Relaxed structures from a DFT study of Cd on Mo's site in MoSe2 (P63/mmc)

They can include metastable forms and reference structures, such as a clean host or a free molecule. Learned potentials proposed many of the starting structures, and made any amorphous part.

A periodic cell (CdMo17Se36, charge -2), relaxed in r2SCAN+rVV10 with forces of up to 0.12 eV/Å left:
54
Lattice="9.916 0 0 4.958 8.5875 0 0 0 13.0926" pbc="T T T"
Se 1.794 0.838 1.542
Se 8.116 0.856 1.541
Se 4.946 0.956 1.609
Se 3.31 3.827 1.626
Se 6.628 3.82 1.626
Se 9.899 3.985 1.558
Se 4.966 6.719 1.636
Se 8.301 6.691 1.559
Se 11.551 6.674 1.57
Mo 3.347 1.913 3.267
Mo 6.544 1.903 3.271
Cd 9.924 1.909 3.273
Mo 4.97 4.79 3.269
Mo 11.583 4.846 3.269
Mo 8.26 4.883 3.269
Mo 6.729 7.568 3.269
Mo 9.914 7.612 3.268
Mo 13.135 7.564 3.269
Se 4.945 0.955 4.929
Se 3.307 3.828 4.911
Se 6.628 3.821 4.912
Se 4.966 6.719 4.903
Se 1.794 0.837 4.992
Se 8.112 0.853 4.999
Se 9.9 3.988 4.987
Se 8.302 6.691 4.979
Se 11.55 6.672 4.967
Se 3.304 1.908 8.155
Se 6.611 1.906 8.153
Se 9.916 1.907 8.156
Se 4.957 4.772 8.155
Se 8.262 4.77 8.153
Se 11.567 4.77 8.151
Se 6.609 7.633 8.155
Se 9.916 7.637 8.158
Se 13.219 7.635 8.151
Mo 1.66 0.956 9.817
Mo 4.962 0.963 9.818
Mo 8.264 0.956 9.816
Mo 3.307 3.819 9.816
Mo 6.615 3.818 9.816
Mo 9.92 3.825 9.816
Mo 4.961 6.684 9.817
Mo 8.264 6.681 9.817
Mo 11.576 6.68 9.816
Se 3.303 1.907 11.482
Se 6.612 1.905 11.482
Se 9.915 1.908 11.476
Se 4.958 4.77 11.477
Se 8.262 4.769 11.478
Se 11.568 4.77 11.478
Se 6.611 7.634 11.48
Se 9.918 7.632 11.476
Se 13.219 7.635 11.48

A periodic cell (CdMo17Se36, charge -2, atomic moments summing to 1.7 μB), relaxed in r2SCAN+rVV10 with forces of up to 0.12 eV/Å left:
54
Lattice="9.916 0 0 4.958 8.5875 0 0 0 13.0926" pbc="T T T"
Se 1.804 0.842 1.536
Se 9.897 4.019 1.531
Se 4.971 0.939 1.567
Se 8.163 0.895 1.568
Se 3.265 3.794 1.647
Se 6.619 3.815 1.629
Se 4.959 6.682 1.629
Se 8.285 6.698 1.568
Se 11.562 6.71 1.571
Mo 3.391 1.836 3.271
Mo 6.525 1.882 3.267
Cd 9.984 1.96 3.271
Mo 4.948 4.763 3.27
Mo 8.234 4.879 3.27
Mo 11.548 4.883 3.268
Mo 6.68 7.551 3.269
Mo 9.922 7.642 3.269
Mo 13.163 7.569 3.272
Se 3.263 3.796 4.892
Se 6.62 3.814 4.907
Se 4.96 6.68 4.914
Se 1.807 0.841 5.003
Se 4.976 0.938 4.972
Se 8.163 0.893 4.973
Se 9.896 4.018 5.009
Se 8.286 6.697 4.971
Se 11.559 6.705 4.968
Se 13.219 7.637 8.149
Se 3.304 1.906 8.154
Se 6.61 1.905 8.154
Se 9.915 1.908 8.155
Se 4.955 4.77 8.154
Se 8.26 4.769 8.153
Se 11.566 4.77 8.152
Se 6.607 7.632 8.154
Se 9.913 7.636 8.157
Mo 1.658 0.954 9.816
Mo 4.961 0.96 9.818
Mo 8.265 0.956 9.816
Mo 3.307 3.818 9.816
Mo 6.612 3.817 9.816
Mo 9.918 3.824 9.816
Mo 4.959 6.682 9.816
Mo 8.262 6.681 9.816
Mo 11.575 6.681 9.814
Se 3.302 1.905 11.481
Se 6.613 1.904 11.482
Se 9.915 1.908 11.476
Se 4.956 4.768 11.478
Se 8.26 4.768 11.477
Se 11.568 4.771 11.478
Se 6.608 7.632 11.479
Se 9.917 7.629 11.475
Se 13.219 7.635 11.479

A periodic cell (CdMo17Se36), relaxed in r2SCAN+rVV10 with forces of up to 0.14 eV/Å left:
54
Lattice="9.916 0 0 4.958 8.5875 0 0 0 13.0926" pbc="T T T"
Se 1.825 0.784 1.519
Se 9.858 4.056 1.525
Se 8.285 6.693 1.521
Se 4.977 0.948 1.593
Se 8.198 0.907 1.565
Se 3.243 3.783 1.638
Se 6.6 3.815 1.604
Se 4.952 6.659 1.6
Se 11.569 6.701 1.589
Mo 3.337 1.819 3.265
Mo 6.567 1.905 3.259
Cd 10.075 2.011 3.261
Mo 4.939 4.754 3.262
Mo 11.507 4.847 3.266
Mo 8.178 4.908 3.265
Mo 6.681 7.485 3.258
Mo 9.911 7.633 3.262
Mo 13.201 7.584 3.257
Se 4.984 0.947 4.931
Se 8.214 0.917 4.944
Se 3.246 3.783 4.891
Se 6.6 3.813 4.92
Se 4.951 6.662 4.919
Se 11.573 6.708 4.932
Se 1.826 0.78 5.002
Se 9.86 4.07 5.012
Se 8.284 6.697 5.003
Se 3.303 1.903 8.144
Se 6.608 1.904 8.143
Se 9.915 1.905 8.143
Se 4.951 4.766 8.145
Se 8.256 4.768 8.145
Se 11.566 4.77 8.141
Se 6.605 7.629 8.148
Se 9.915 7.634 8.147
Se 13.218 7.633 8.143
Mo 1.656 0.954 9.803
Mo 4.961 0.958 9.802
Mo 8.266 0.956 9.802
Mo 3.304 3.816 9.802
Mo 6.609 3.817 9.802
Mo 9.917 3.821 9.799
Mo 4.957 6.679 9.802
Mo 8.263 6.68 9.802
Mo 11.574 6.681 9.802
Se 3.303 1.904 11.463
Se 6.61 1.903 11.462
Se 9.914 1.907 11.46
Se 4.951 4.764 11.46
Se 8.258 4.767 11.456
Se 11.565 4.769 11.459
Se 6.606 7.628 11.46
Se 9.917 7.63 11.458
Se 13.218 7.631 11.461

A periodic cell (CdMo17Se36, atomic moments summing to 1.6 μB), relaxed in r2SCAN+rVV10 with forces of up to 0.13 eV/Å left:
54
Lattice="9.916 0 0 4.958 8.5875 0 0 0 13.0926" pbc="T T T"
Se 1.813 0.813 1.544
Se 9.874 4.033 1.547
Se 8.295 6.705 1.546
Se 4.965 0.94 1.579
Se 8.174 0.886 1.606
Se 3.282 3.811 1.635
Se 6.622 3.812 1.624
Se 4.964 6.68 1.612
Se 11.541 6.688 1.567
Mo 3.359 1.869 3.265
Mo 6.533 1.903 3.281
Cd 10.012 1.975 3.271
Mo 4.961 4.773 3.27
Mo 8.221 4.904 3.271
Mo 11.558 4.857 3.273
Mo 6.697 7.523 3.269
Mo 9.914 7.634 3.269
Mo 13.171 7.554 3.259
Se 8.166 0.894 4.934
Se 3.283 3.807 4.903
Se 6.62 3.82 4.926
Se 4.958 6.685 4.918
Se 1.806 0.808 4.99
Se 4.945 0.936 4.963
Se 9.882 4.037 4.997
Se 8.298 6.701 4.993
Se 11.553 6.702 4.968
Se 3.303 1.907 8.159
Se 6.609 1.906 8.158
Se 9.915 1.907 8.157
Se 4.953 4.769 8.157
Se 8.258 4.769 8.159
Se 11.567 4.77 8.156
Se 6.606 7.629 8.16
Se 9.915 7.635 8.16
Se 13.219 7.633 8.159
Mo 1.655 0.956 9.817
Mo 4.961 0.959 9.816
Mo 8.267 0.957 9.816
Mo 3.307 3.819 9.816
Mo 6.611 3.819 9.816
Mo 9.918 3.821 9.815
Mo 4.959 6.68 9.817
Mo 8.265 6.682 9.816
Mo 11.573 6.681 9.816
Se 3.303 1.906 11.476
Se 6.61 1.906 11.474
Se 9.914 1.908 11.475
Se 4.954 4.767 11.476
Se 8.258 4.769 11.472
Se 11.567 4.769 11.473
Se 6.607 7.629 11.473
Se 9.916 7.631 11.472
Se 13.219 7.632 11.475

A periodic cell (CdMo17Se36, charge +2), relaxed in r2SCAN+rVV10:
54
Lattice="9.916 0 0 4.958 8.5875 0 0 0 13.0926" pbc="T T T"
Se 1.841 0.808 1.522
Se 9.849 4.047 1.533
Se 8.286 6.724 1.54
Se 8.253 0.905 1.593
Se 5.023 0.959 1.607
Se 3.264 3.793 1.638
Se 6.616 3.8 1.634
Se 4.976 6.662 1.604
Se 11.558 6.677 1.59
Mo 13.204 7.6 3.224
Mo 3.343 1.835 3.255
Mo 6.582 1.904 3.323
Cd 10.077 2.01 3.268
Mo 4.954 4.763 3.273
Mo 11.524 4.845 3.287
Mo 8.207 4.912 3.265
Mo 6.699 7.511 3.283
Mo 9.931 7.646 3.273
Se 3.261 3.794 4.904
Se 6.614 3.837 4.942
Se 4.946 6.681 4.914
Se 11.601 6.734 4.941
Se 1.802 0.785 5.005
Se 4.943 0.951 4.954
Se 8.222 0.959 4.954
Se 9.888 4.06 5.022
Se 8.31 6.684 5.007
Se 3.317 1.914 8.169
Se 6.625 1.905 8.161
Se 9.928 1.911 8.164
Se 4.96 4.777 8.165
Se 8.269 4.776 8.168
Se 11.581 4.781 8.165
Se 6.615 7.633 8.171
Se 9.926 7.64 8.169
Se 13.233 7.641 8.167
Mo 1.667 0.968 9.822
Mo 4.979 0.964 9.818
Mo 8.276 0.962 9.819
Mo 3.316 3.824 9.82
Mo 6.622 3.825 9.812
Mo 9.934 3.826 9.815
Mo 4.969 6.688 9.826
Mo 8.274 6.686 9.819
Mo 11.586 6.695 9.82
Se 3.319 1.912 11.474
Se 6.624 1.915 11.47
Se 9.925 1.917 11.474
Se 4.965 4.771 11.473
Se 8.266 4.775 11.466
Se 11.58 4.778 11.469
Se 6.619 7.635 11.469
Se 9.926 7.638 11.469
Se 13.226 7.647 11.478

A periodic cell (CdMo17Se36, charge -1, atomic moments summing to 2.6 μB), relaxed in r2SCAN+rVV10:
54
Lattice="9.916 0 0 4.958 8.5875 0 0 0 13.0926" pbc="T T T"
Se 1.791 0.856 1.521
Se 8.168 0.885 1.546
Se 9.891 3.988 1.529
Se 4.981 0.95 1.596
Se 3.281 3.808 1.633
Se 6.624 3.808 1.636
Se 4.963 6.686 1.625
Se 8.277 6.694 1.582
Se 11.557 6.685 1.59
Mo 3.354 1.86 3.261
Mo 6.555 1.877 3.285
Cd 9.969 1.95 3.271
Mo 4.953 4.766 3.27
Mo 11.55 4.842 3.276
Mo 8.263 4.856 3.272
Mo 6.68 7.59 3.27
Mo 9.92 7.638 3.27
Mo 13.165 7.598 3.256
Se 4.952 0.946 4.947
Se 3.283 3.802 4.904
Se 6.621 3.818 4.916
Se 4.955 6.692 4.905
Se 11.573 6.705 4.946
Se 1.776 0.85 5.008
Se 8.156 0.9 4.996
Se 9.903 3.997 5.021
Se 8.28 6.689 4.958
Se 3.305 1.908 8.158
Se 6.61 1.906 8.155
Se 9.916 1.908 8.156
Se 4.955 4.771 8.155
Se 8.261 4.77 8.157
Se 11.568 4.771 8.156
Se 6.607 7.631 8.159
Se 9.914 7.634 8.159
Se 13.222 7.634 8.156
Mo 1.657 0.955 9.816
Mo 4.961 0.959 9.816
Mo 8.265 0.957 9.816
Mo 3.307 3.819 9.816
Mo 6.611 3.818 9.814
Mo 9.918 3.822 9.815
Mo 4.958 6.68 9.818
Mo 8.263 6.681 9.816
Mo 11.573 6.682 9.815
Se 3.305 1.907 11.476
Se 6.612 1.907 11.475
Se 9.915 1.909 11.476
Se 4.957 4.768 11.476
Se 8.259 4.769 11.472
Se 11.569 4.77 11.473
Se 6.609 7.631 11.474
Se 9.915 7.631 11.472
Se 13.22 7.634 11.476

A periodic cell (CdMo17Se36, charge +1, atomic moments summing to 0.8 μB), relaxed in r2SCAN+rVV10:
54
Lattice="9.916 0 0 4.958 8.5875 0 0 0 13.0926" pbc="T T T"
Se 1.816 0.789 1.529
Se 9.843 4.049 1.527
Se 8.275 6.704 1.512
Se 4.989 0.941 1.581
Se 8.236 0.919 1.606
Se 3.24 3.783 1.629
Se 6.596 3.802 1.612
Se 4.947 6.655 1.599
Se 11.551 6.696 1.576
Mo 3.34 1.815 3.249
Mo 13.19 7.575 3.248
Mo 6.552 1.902 3.28
Cd 10.055 2.002 3.277
Mo 4.935 4.753 3.26
Mo 8.173 4.918 3.259
Mo 11.502 4.853 3.262
Mo 6.684 7.479 3.264
Mo 9.906 7.634 3.259
Se 4.95 0.935 4.945
Se 8.206 0.925 4.936
Se 3.237 3.778 4.884
Se 6.594 3.817 4.923
Se 4.938 6.66 4.914
Se 11.562 6.71 4.939
Se 1.806 0.776 4.99
Se 9.857 4.058 5.001
Se 8.286 6.689 5.006
Se 3.304 1.907 8.148
Se 6.611 1.904 8.145
Se 9.916 1.907 8.143
Se 4.95 4.767 8.145
Se 8.255 4.769 8.15
Se 11.569 4.771 8.146
Se 9.916 7.634 8.15
Se 13.22 7.633 8.147
Se 6.604 7.627 8.152
Mo 1.654 0.956 9.804
Mo 4.963 0.957 9.802
Mo 8.267 0.956 9.803
Mo 3.305 3.817 9.804
Mo 6.608 3.817 9.801
Mo 9.918 3.819 9.801
Mo 4.956 6.678 9.805
Mo 8.263 6.68 9.803
Mo 11.573 6.683 9.804
Se 3.305 1.905 11.461
Se 6.611 1.906 11.459
Se 9.915 1.909 11.461
Se 4.952 4.764 11.461
Se 8.256 4.768 11.454
Se 11.567 4.77 11.458
Se 6.605 7.627 11.456
Se 9.917 7.632 11.457
Se 13.218 7.634 11.462

A periodic cell (CdMo17Se36, charge -4), relaxed in r2SCAN+rVV10 with forces of up to 0.11 eV/Å left:
54
Lattice="9.916 0 0 4.958 8.5875 0 0 0 13.0926" pbc="T T T"
Se 1.781 0.859 1.541
Se 4.966 0.936 1.548
Se 8.145 0.884 1.543
Se 9.903 3.998 1.528
Se 3.274 3.795 1.635
Se 6.618 3.813 1.621
Se 4.961 6.681 1.632
Se 8.28 6.697 1.571
Se 11.563 6.707 1.555
Mo 3.401 1.845 3.265
Mo 6.507 1.878 3.258
Cd 9.941 1.941 3.264
Mo 4.949 4.76 3.263
Mo 8.251 4.872 3.258
Mo 11.56 4.883 3.26
Mo 6.683 7.565 3.269
Mo 9.921 7.638 3.263
Mo 13.153 7.552 3.27
Se 3.271 3.799 4.89
Se 6.625 3.813 4.893
Se 4.961 6.674 4.91
Se 1.791 0.853 4.995
Se 4.975 0.935 4.976
Se 8.149 0.878 4.985
Se 9.901 3.989 4.992
Se 8.283 6.692 4.955
Se 11.558 6.697 4.973
Se 3.305 1.905 8.131
Se 6.614 1.9 8.131
Se 9.918 1.91 8.137
Se 4.959 4.771 8.128
Se 8.259 4.769 8.132
Se 11.568 4.769 8.131
Se 6.606 7.627 8.13
Se 9.917 7.636 8.135
Se 13.22 7.638 8.123
Mo 1.663 0.947 9.796
Mo 4.961 0.962 9.803
Mo 8.265 0.955 9.799
Mo 3.31 3.818 9.8
Mo 6.611 3.813 9.8
Mo 9.917 3.83 9.802
Mo 4.957 6.681 9.801
Mo 8.261 6.68 9.801
Mo 11.577 6.678 9.799
Se 3.302 1.905 11.471
Se 6.616 1.901 11.477
Se 9.919 1.908 11.461
Se 4.96 4.769 11.472
Se 8.255 4.769 11.467
Se 11.57 4.77 11.467
Se 6.608 7.632 11.47
Se 9.919 7.632 11.466
Se 13.217 7.639 11.468

A periodic cell (CdMo17Se36, charge -3, atomic moments summing to 0.9 μB), relaxed in r2SCAN+rVV10:
54
Lattice="9.916 0 0 4.958 8.5875 0 0 0 13.0926" pbc="T T T"
Se 1.792 0.866 1.539
Se 9.899 3.992 1.535
Se 8.159 0.903 1.571
Se 4.962 0.961 1.586
Se 3.289 3.825 1.639
Se 6.616 3.833 1.626
Se 4.963 6.725 1.645
Se 8.295 6.697 1.571
Se 11.556 6.697 1.571
Mo 3.382 1.893 3.274
Mo 6.529 1.912 3.269
Cd 9.988 1.965 3.279
Mo 4.959 4.793 3.272
Mo 8.239 4.883 3.271
Mo 11.569 4.876 3.272
Mo 6.723 7.585 3.275
Mo 9.92 7.633 3.272
Mo 13.13 7.585 3.274
Se 3.289 3.828 4.907
Se 6.618 3.832 4.912
Se 4.963 6.721 4.906
Se 1.802 0.862 5.014
Se 8.161 0.9 4.972
Se 4.969 0.959 4.958
Se 9.898 3.991 5.011
Se 8.296 6.694 4.973
Se 11.555 6.693 4.974
Se 4.956 4.773 8.147
Se 11.567 4.769 8.148
Se 13.22 7.636 8.147
Se 3.305 1.908 8.151
Se 6.611 1.906 8.151
Se 9.916 1.909 8.151
Se 8.26 4.77 8.151
Se 6.607 7.63 8.151
Se 9.915 7.637 8.154
Mo 1.659 0.952 9.813
Mo 4.96 0.962 9.817
Mo 8.264 0.955 9.814
Mo 3.306 3.819 9.814
Mo 6.61 3.817 9.813
Mo 9.916 3.825 9.815
Mo 4.958 6.681 9.815
Mo 8.261 6.679 9.814
Mo 11.574 6.677 9.813
Se 3.303 1.907 11.48
Se 6.614 1.905 11.482
Se 9.916 1.908 11.476
Se 4.957 4.77 11.48
Se 8.258 4.769 11.477
Se 11.568 4.77 11.478
Se 6.609 7.633 11.478
Se 9.917 7.631 11.475
Se 13.219 7.636 11.478

A periodic cell (CdMo37Se76, charge -2, atomic moments summing to 1.7 μB), relaxed in r2SCAN+rVV10:
114
Lattice="-11.5687 -8.5875 0 -13.2214 5.725 0 -6.6107 0 -13.0926" pbc="T T T"
Se -16.359 -7.735 -11.539
Se -24.762 -4.79 -11.483
Se -21.46 -4.795 -11.457
Se -18.182 -4.562 -11.542
Se -26.37 -1.95 -11.5
Se -9.983 -1.959 -11.492
Se -23.115 -1.92 -11.483
Se -13.258 -1.941 -11.483
Se -19.849 -1.837 -11.494
Se -16.529 -1.825 -11.502
Se -24.825 0.926 -11.484
Se -11.634 0.918 -11.493
Se -8.418 0.86 -11.517
Se -21.509 0.976 -11.483
Se -18.197 0.991 -11.483
Se -14.88 0.954 -11.49
Se -19.848 3.84 -11.459
Se -16.482 3.779 -11.494
Se -14.935 -4.808 -11.44
Mo -14.76 -6.771 -9.819
Cd -18.151 -6.653 -9.819
Mo -26.404 -3.844 -9.819
Mo -23.122 -3.828 -9.82
Mo -13.249 -3.842 -9.82
Mo -19.863 -3.698 -9.82
Mo -16.546 -3.668 -9.819
Mo -24.764 -0.98 -9.82
Mo -11.618 -0.986 -9.82
Mo -8.362 -1.031 -9.82
Mo -21.492 -0.919 -9.82
Mo -18.186 -0.903 -9.82
Mo -14.881 -0.934 -9.819
Mo -23.189 1.884 -9.82
Mo -19.854 1.924 -9.819
Mo -16.516 1.9 -9.819
Mo -13.243 1.891 -9.819
Mo -10.02 1.853 -9.82
Mo -18.108 4.681 -9.819
Se -21.46 -4.795 -8.183
Se -14.935 -4.808 -8.198
Se -11.604 -4.799 -8.155
Se -23.115 -1.92 -8.157
Se -13.258 -1.94 -8.156
Se -21.51 0.975 -8.156
Se -18.197 0.99 -8.156
Se -19.848 3.84 -8.179
Se -13.193 3.798 -8.156
Se -16.359 -7.735 -8.099
Se -18.182 -4.561 -8.096
Se -26.37 -1.95 -8.139
Se -9.983 -1.96 -8.147
Se -19.849 -1.837 -8.146
Se -16.53 -1.824 -8.136
Se -11.633 0.918 -8.146
Se -8.418 0.86 -8.122
Se -14.88 0.954 -8.149
Se -16.482 3.778 -8.145
Se -18.177 -6.678 -4.945
Se -14.868 -6.678 -4.935
Se -11.567 -6.678 -4.924
Se -23.137 -3.813 -4.931
Se -19.835 -3.814 -4.937
Se -16.523 -3.815 -4.939
Se -13.219 -3.819 -4.932
Se -9.917 -3.818 -4.93
Se -21.487 -0.954 -4.93
Se -18.18 -0.953 -4.934
Se -14.871 -0.954 -4.933
Se -11.568 -0.955 -4.935
Se -8.262 -0.956 -4.939
Se -4.957 -0.956 -4.937
Se -19.832 1.909 -4.935
Se -16.527 1.909 -4.932
Se -13.221 1.911 -4.933
Se -9.917 1.911 -4.939
Se -14.873 4.774 -4.931
Mo -13.221 -7.632 -3.266
Mo -21.485 -4.77 -3.272
Mo -18.178 -4.769 -3.281
Mo -14.873 -4.77 -3.273
Mo -11.568 -4.769 -3.265
Mo -8.262 -4.77 -3.273
Mo -23.135 -1.908 -3.264
Mo -19.832 -1.908 -3.273
Mo -16.525 -1.908 -3.275
Mo -13.22 -1.909 -3.272
Mo -9.914 -1.907 -3.274
Mo -6.609 -1.909 -3.273
Mo -18.179 0.955 -3.273
Mo -14.873 0.955 -3.273
Mo -11.568 0.955 -3.275
Mo -8.262 0.955 -3.282
Mo -4.955 0.955 -3.28
Mo -16.526 3.818 -3.272
Mo -13.221 3.818 -3.272
Se -14.877 -6.678 -1.61
Se -11.568 -6.678 -1.601
Se -23.137 -3.819 -1.607
Se -19.829 -3.818 -1.614
Se -16.528 -3.817 -1.615
Se -13.223 -3.815 -1.607
Se -9.912 -3.813 -1.608
Se -6.611 -3.816 -1.611
Se -21.481 -0.952 -1.607
Se -18.178 -0.954 -1.614
Se -14.874 -0.954 -1.613
Se -11.567 -0.953 -1.613
Se -8.261 -0.95 -1.617
Se -4.957 -0.951 -1.613
Se -16.526 1.909 -1.613
Se -13.219 1.909 -1.612
Se -9.913 1.907 -1.617
Se -6.61 1.91 -1.622
Se -14.874 4.77 -1.608

A periodic cell (CdMo37Se76), relaxed in r2SCAN+rVV10 with forces of up to 0.14 eV/Å left:
114
Lattice="-11.5687 -8.5875 0 -13.2214 5.725 0 -6.6107 0 -13.0926" pbc="T T T"
Se -16.326 -7.754 -11.552
Se -18.182 -4.524 -11.553
Se -24.768 -4.787 -11.487
Se -21.47 -4.778 -11.468
Se -9.962 -1.951 -11.481
Se -26.363 -1.944 -11.491
Se -23.122 -1.917 -11.48
Se -13.243 -1.938 -11.483
Se -19.851 -1.841 -11.483
Se -16.516 -1.819 -11.493
Se -24.822 0.938 -11.483
Se -11.616 0.931 -11.483
Se -8.377 0.883 -11.505
Se -21.508 0.967 -11.485
Se -18.198 0.983 -11.484
Se -14.872 0.956 -11.485
Se -19.838 3.824 -11.469
Se -16.486 3.774 -11.484
Se -14.941 -4.809 -11.436
Mo -14.784 -6.793 -9.815
Cd -18.073 -6.606 -9.817
Mo -26.403 -3.841 -9.816
Mo -23.131 -3.83 -9.817
Mo -13.247 -3.838 -9.816
Mo -19.879 -3.72 -9.816
Mo -16.577 -3.676 -9.815
Mo -24.765 -0.965 -9.816
Mo -11.603 -0.98 -9.817
Mo -8.326 -1 -9.818
Mo -21.496 -0.925 -9.816
Mo -18.181 -0.905 -9.816
Mo -14.864 -0.937 -9.816
Mo -23.173 1.883 -9.816
Mo -19.857 1.918 -9.817
Mo -16.522 1.894 -9.817
Mo -13.236 1.904 -9.816
Mo -9.978 1.872 -9.818
Mo -18.132 4.682 -9.817
Se -21.471 -4.779 -8.166
Se -14.94 -4.809 -8.195
Se -9.961 -1.95 -8.153
Se -23.122 -1.918 -8.153
Se -11.614 0.931 -8.151
Se -19.839 3.825 -8.165
Se -16.326 -7.755 -8.08
Se -11.6 -4.787 -8.149
Se -18.182 -4.523 -8.078
Se -26.362 -1.944 -8.141
Se -13.243 -1.937 -8.15
Se -19.852 -1.841 -8.149
Se -16.516 -1.817 -8.138
Se -8.373 0.885 -8.133
Se -21.508 0.968 -8.148
Se -18.198 0.984 -8.149
Se -14.872 0.956 -8.148
Se -16.486 3.773 -8.149
Se -13.199 3.8 -8.146
Se -18.176 -6.678 -4.941
Se -14.866 -6.679 -4.93
Se -11.566 -6.678 -4.921
Se -23.137 -3.813 -4.928
Se -19.835 -3.813 -4.932
Se -16.522 -3.813 -4.934
Se -13.22 -3.819 -4.93
Se -9.917 -3.817 -4.927
Se -21.486 -0.954 -4.927
Se -18.179 -0.953 -4.93
Se -14.872 -0.953 -4.931
Se -11.567 -0.953 -4.932
Se -8.261 -0.956 -4.934
Se -4.957 -0.958 -4.93
Se -19.832 1.909 -4.929
Se -16.527 1.909 -4.929
Se -13.221 1.91 -4.931
Se -9.916 1.91 -4.935
Se -14.874 4.774 -4.927
Mo -13.22 -7.633 -3.264
Mo -21.484 -4.771 -3.271
Mo -18.178 -4.769 -3.278
Mo -14.873 -4.77 -3.272
Mo -11.568 -4.769 -3.264
Mo -8.263 -4.77 -3.27
Mo -23.135 -1.908 -3.263
Mo -19.831 -1.907 -3.27
Mo -16.525 -1.907 -3.272
Mo -13.22 -1.908 -3.273
Mo -9.914 -1.906 -3.272
Mo -6.61 -1.908 -3.269
Mo -18.179 0.955 -3.27
Mo -14.873 0.955 -3.271
Mo -11.567 0.955 -3.273
Mo -8.262 0.955 -3.279
Mo -4.955 0.954 -3.276
Mo -16.525 3.817 -3.269
Mo -13.221 3.817 -3.271
Se -14.876 -6.678 -1.61
Se -11.567 -6.678 -1.6
Se -23.136 -3.821 -1.61
Se -19.83 -3.818 -1.614
Se -16.527 -3.817 -1.615
Se -13.225 -3.813 -1.61
Se -9.913 -3.812 -1.609
Se -6.611 -3.817 -1.609
Se -21.479 -0.952 -1.607
Se -18.177 -0.954 -1.612
Se -14.873 -0.954 -1.613
Se -11.568 -0.953 -1.613
Se -4.957 -0.951 -1.611
Se -8.262 -0.95 -1.615
Se -16.526 1.908 -1.611
Se -13.22 1.909 -1.612
Se -9.913 1.907 -1.615
Se -6.609 1.91 -1.62
Se -14.873 4.769 -1.607

A periodic cell (CdMo37Se76, charge -1, atomic moments summing to 0.9 μB), relaxed in r2SCAN+rVV10 with forces of up to 0.11 eV/Å left:
114
Lattice="-11.5687 -8.5875 0 -13.2214 5.725 0 -6.6107 0 -13.0926" pbc="T T T"
Se -16.344 -7.762 -11.547
Se -24.758 -4.795 -11.486
Se -21.459 -4.797 -11.459
Se -14.911 -4.81 -11.452
Se -18.184 -4.58 -11.539
Se -26.372 -1.952 -11.492
Se -9.98 -1.969 -11.495
Se -23.114 -1.926 -11.483
Se -16.521 -1.851 -11.496
Se -13.247 -1.947 -11.484
Se -19.843 -1.846 -11.491
Se -8.417 0.844 -11.523
Se -24.811 0.921 -11.483
Se -14.87 0.94 -11.491
Se -11.628 0.913 -11.491
Se -21.496 0.965 -11.485
Se -18.189 0.975 -11.484
Se -19.837 3.84 -11.454
Se -16.468 3.759 -11.493
Mo -14.772 -6.757 -9.82
Cd -18.13 -6.675 -9.819
Mo -26.401 -3.856 -9.82
Mo -23.121 -3.834 -9.82
Mo -13.238 -3.848 -9.82
Mo -19.848 -3.715 -9.82
Mo -16.53 -3.707 -9.82
Mo -24.76 -0.981 -9.82
Mo -11.609 -0.993 -9.82
Mo -8.371 -1.035 -9.82
Mo -21.489 -0.93 -9.82
Mo -18.181 -0.922 -9.82
Mo -14.87 -0.947 -9.82
Mo -23.171 1.875 -9.82
Mo -19.843 1.912 -9.82
Mo -16.508 1.879 -9.82
Mo -13.238 1.89 -9.82
Mo -10.013 1.852 -9.82
Mo -18.082 4.684 -9.82
Se -21.459 -4.797 -8.181
Se -14.911 -4.81 -8.187
Se -11.589 -4.804 -8.156
Se -23.114 -1.926 -8.157
Se -13.247 -1.946 -8.156
Se -21.496 0.965 -8.155
Se -18.189 0.975 -8.156
Se -19.837 3.84 -8.186
Se -13.189 3.792 -8.153
Se -16.344 -7.763 -8.093
Se -18.184 -4.579 -8.1
Se -26.372 -1.952 -8.147
Se -9.979 -1.969 -8.145
Se -16.52 -1.851 -8.144
Se -19.843 -1.846 -8.15
Se -8.417 0.845 -8.117
Se -14.87 0.94 -8.149
Se -11.627 0.913 -8.149
Se -16.468 3.759 -8.146
Se -18.177 -6.678 -4.943
Se -14.869 -6.678 -4.933
Se -11.567 -6.679 -4.924
Se -23.136 -3.814 -4.931
Se -19.835 -3.814 -4.935
Se -16.523 -3.815 -4.936
Se -13.22 -3.818 -4.931
Se -9.917 -3.818 -4.931
Se -21.486 -0.955 -4.93
Se -18.179 -0.953 -4.933
Se -14.873 -0.954 -4.932
Se -11.569 -0.954 -4.934
Se -8.262 -0.956 -4.938
Se -4.957 -0.957 -4.935
Se -19.831 1.91 -4.933
Se -16.526 1.909 -4.932
Se -13.222 1.91 -4.933
Se -9.917 1.911 -4.937
Se -14.874 4.774 -4.93
Mo -13.221 -7.632 -3.266
Mo -21.485 -4.769 -3.272
Mo -18.178 -4.769 -3.28
Mo -14.873 -4.77 -3.273
Mo -11.568 -4.769 -3.266
Mo -8.262 -4.77 -3.274
Mo -23.135 -1.908 -3.266
Mo -19.832 -1.907 -3.273
Mo -16.525 -1.908 -3.273
Mo -13.22 -1.908 -3.273
Mo -9.914 -1.907 -3.274
Mo -6.61 -1.908 -3.273
Mo -18.179 0.955 -3.273
Mo -14.873 0.955 -3.273
Mo -11.568 0.956 -3.275
Mo -8.262 0.954 -3.281
Mo -4.956 0.955 -3.279
Mo -16.526 3.818 -3.272
Mo -13.22 3.818 -3.274
Se -14.877 -6.678 -1.611
Se -11.568 -6.678 -1.603
Se -23.138 -3.819 -1.61
Se -19.83 -3.817 -1.615
Se -16.527 -3.818 -1.615
Se -13.223 -3.815 -1.61
Se -9.912 -3.814 -1.611
Se -6.611 -3.816 -1.613
Se -21.481 -0.951 -1.61
Se -18.178 -0.954 -1.614
Se -14.873 -0.953 -1.614
Se -11.567 -0.952 -1.614
Se -8.262 -0.951 -1.617
Se -4.958 -0.951 -1.614
Se -16.526 1.909 -1.613
Se -13.22 1.91 -1.613
Se -9.913 1.907 -1.617
Se -6.611 1.909 -1.621
Se -14.873 4.77 -1.609
